First-principles data

Task: estimate the AM05 result for tetragonal lanthanum silicide (La5Si3) (No. 140).
Answer: lattice parameter a 7.920 angstrom and unit-cell edge length c 13.578 angstrom
Experiment gives it a = 7.95, c = 14.04 Å (Cr5B3 type).

Q: What does PBE0 give for Ba3MgTa2O9 (P-3m1) (on the r2SCAN structure)?
A: The theoretical VBM–CBM gap is 5.64 eV.

Task: estimate the BLYP result for monoclinic Na6Si3OS8 (No. 14).
Answer: lattice parameter a 6.983 angstrom, cell parameter along the b axis 14.730 angstrom, unit-cell edge length c 17.983 angstrom and angle between the a and c axes 110.20 degrees

Task: estimate the DFT (r2SCAN) result for Li2PbGeS4 (I-42m).
Answer: volume 20.9 Å³/atom

Task: estimate the revPBE result for orthorhombic cesium gadolinium zinc telluride (CsGdZnTe3) (No. 63) (remark: in its own antiferromagnetic order).
Answer: magnetization M 0.00 μB per atom

Q: What does DD-r2SCANH give for geikielite (magnesium metatitanate) (on the r2SCAN structure)?
A: The theoretical minimum direct energy gap is 6.20 eV.
Experimentally, it has a band gap of 3.7 eV (geikielite).

Q: What does rev-vdW-DF2 give for NdGaO3 (Pnma) (remark: without LO-TO splitting)?
A: The highest phonon wavenumber at q = 0 (without LO–TO splitting) is 655 1/cm.

Q: What does hybrid DFT (HSE06) give for orthorhombic SnSr2S3F2 (No. 62)?
A: The volume is 21.2 Å³/atom.
When it is measured, the volume is 20.79 Å³/atom (diffraction).

Task: estimate the optB86b-vdW result for tetragonal ruthenium germanide (Ru2Ge3) (No. 116).
Answer: formation enthalpy -0.33 eV/atom

Task: estimate the vdW-DF2 result for CsIO3 (R3m).
Answer: theoretical VBM–CBM gap 2.98 eV
When it is measured, the band gap is 4.2 eV (powder).

Q: What does BLYP give for orthorhombic PbVO5SeF (No. 61)?
A: The lattice parameter a is 8.430 angstrom, the cell parameter along the b axis is 13.509 angstrom and the unit-cell edge length c is 10.182 angstrom.
In experiments on PbVO5SeF (Pbca), a = 8.147, b = 13.026, c = 9.812 Å (293 K, diffraction, on the paper's own axes).

Q: What does revPBE give for monoclinic Pr2Te4O11 (No. 15)?
A: The formation enthalpy is -1.64 eV/atom.

Task: estimate the DFT (r2SCAN) result for hexagonal holmium diboride (No. 191).
Answer: lattice parameter a 3.278 angstrom and unit-cell edge length c 3.828 angstrom
In experiments on HoB2 (P6/mmm), a = 3.281, c = 3.813 Å (AlB2 type, polycrystal, X-ray diffraction).

Task: estimate the PET-OMATPES (a learned potential that was trained on r2SCAN), at its own relaxed structure and not DFT's result for L12 LaPd3 (Pm-3m).
Answer: volume 18.6 Å³/atom
As measured, it has a volume of 18.85 Å³/atom (diffraction).

Q: What does evGW0 give for CsSc(SeO3)2 (Pnma) (on the r2SCAN structure)?
A: The theoretical VBM–CBM gap is 7.62 eV.
As measured, it has an optical gap of 5.2 eV (298 K, UV-vis diffuse reflectance).

Task: estimate the revPBE result for cubic niobium stannide.
Answer: volume 19.1 Å³/atom
Measurements on it find a volume of 18.49 Å³/atom (diffraction).